| crystal | symmetry | case | experiment | theory | remark | result |
|---|---|---|---|---|---|---|
| CoPAs2Cl2 | C2 | - | - | rev-vdW-DF2 | - | total magnetic moment per atom 0.17 μ_B/atom |
| PdNi | C2/m | (100) surface, 4.3 Å film | - | DFT (LDA) | - | vacuum work function 5.37 eV |
| AlGaInP3 (11-20) | P3m1 | film 4.0 angstroms in thickness | - | DFT-r2SCAN | - | E_vac − E_CBM 3.67 eV |
| N6Sc5Y (100) | C2/m | film 9.7 angstroms in thickness | - | PET-OMAD-S (machine-learned potential) | - | surface energy σ 2.84 J m⁻² |
| B2 CoFe (110) | - | film 5.9 angstroms in thickness | - | DFT-PBE | doubtful: it includes the strain energy of another functional's geometry | surface energy σ 2.63 J m⁻² |
| La5O9Y | Cm | - | - | DFT-HSE06 | - | theoretical widest band gap in the vicinity of the Fermi level 5.403 eV; theoretical E_LUMO − E_HOMO 5.403 eV |
| indium (In) | P63/mmc | (0001) surface, film 8.1 angstroms in thickness | In (phase not stated): mean surface energy = 0.674 J/m² (high temperature, printed temperature unit doubtful) | rSCAN | doubtful: it includes the strain energy of another functional's geometry | surface energy σ 0.29 J m⁻² |
| AlAsGaP | I212121 | - | - | DFT (LDA) | - | G_Hill 46.14 GPa; Young's modulus (Voigt–Reuss–Hill average) 116.9 GPa; Poisson's ratio (Hill) 0.267; empirically predicted hardness H_V 6.967 GPa; polycrystalline longitudinal sound velocity 6.042 km/s; transverse sound velocity v_t of the polycrystalline aggregate 3.408 km/s |
| TaNb3As6P2 | Cm | - | - | DFT-PBE | - | atomic volume 17.9 Å³ per atom |
| hcp copper (10-11) | - | film 9.8 angstroms in thickness | bulk Cu (Fm-3m): band gap = 0 eV (a metal, no gap) | DFT-PBEsol | - | theoretical E_g 0.00 eV |
| hafnium nitride iodide (HfNI) | R-3m | 2D sheet, 2-layer stack | - | DFT-PBE | - | IP 5.00 eV |
| VSnSe4 | P2/m | - | - | DFT (LDA) | - | electronic density of states near the Fermi level (within about 0.2 eV) 0.571 states/eV per atom; spin polarization near E_F 31.29 %; largest on-site spin moment 0.774 Bohr magnetons |
| hydrophilite (calcium chloride) | - | (010) surface, film 19.2 angstroms in thickness | - | DFT-PBE | doubtful: it includes the strain energy of another functional's geometry | surface energy σ 0.24 J m⁻² |
| zinc-blende aluminum antimonide | - | neutral hydrogen interstitial, simulation box of 32 atoms | - | DFT-PBE | - | largest displacement magnitude among host-lattice atoms 0.664 Å |
| Hg2Te3Zn | C2 | gold atom occupying a mercury lattice site, site fraction 1/8 | - | PET-OMat-S (machine-learned potential) | - | substitution energy 0.33 eV |
| wurtzite InAs | P63mc | (10-10) surface, 3.7 Å film | InAs (F-43m): surface energy = 0.43 J/m² (single crystal, (110) face, indentation) | PET-OMat-S (machine-learned potential) | - | surface energy σ 0.35 J m⁻² |
| ordered Hf0.8Zr0.2C | C2/m | neutral carbon vacancy (next to 6 Hf), simulation box of 30 atoms | - | DFT-r2SCAN | - | avg. 1NN radial relaxation around the defect (+ outward, − inward) 0.091 Å; largest displacement magnitude among host-lattice atoms 0.101 Å |
| HfSSe | P-3m1 | phosphorus atom occupying a sulfur lattice site, site fraction 1/8 | - | DFT (LDA) | doubtful | total spin moment per cell 0.000 Bohr magnetons; largest on-site spin moment 0.000 Bohr magnetons |
| PtPdTe2S2 | Pm | Cl substituting for Te (3-fold site), 1 in 8 | - | PBE+D3(BJ) | - | substitution energy 0.10 eV |
| ordered In0.25Ga0.75Se | P21/m | - | - | PBE+D3(BJ) | - | enthalpy of formation -0.52 eV/atom |
| HLaO | P4/nmm | - | a = 8.076, c = 5.726 Å (synchrotron X-ray powder diffraction) | DFT-PBE | - | unit-cell parameter a 8.095 Å; lattice constant c 5.725 Å; mass per unit volume 5.521 g cm⁻³; ⟨d_NN⟩ 2.454 Å; mean separation ⟨d⟩ between lanthanum and its 8 closest neighbors 2.486 Å |
| ordered AlP0.5As0.5 (11-20) | R3m | film 17.8 angstroms in thickness | - | revPBE | - | E_vac − E_CBM 4.37 eV |
| ordered Ga0.5Al0.5 | Aem2 | lead atom occupying a gallium lattice site, site fraction 1/16 | - | optB88-vdW | - | electronic density of states near the Fermi level (within about 0.4 eV) 0.272 states/eV per atom |
| zinc-blende aluminum phosphide (110) | F-43m | film 7.7 angstroms in thickness | - | PET-OMAD-S (machine-learned potential) | - | surface energy σ 1.01 J m⁻² |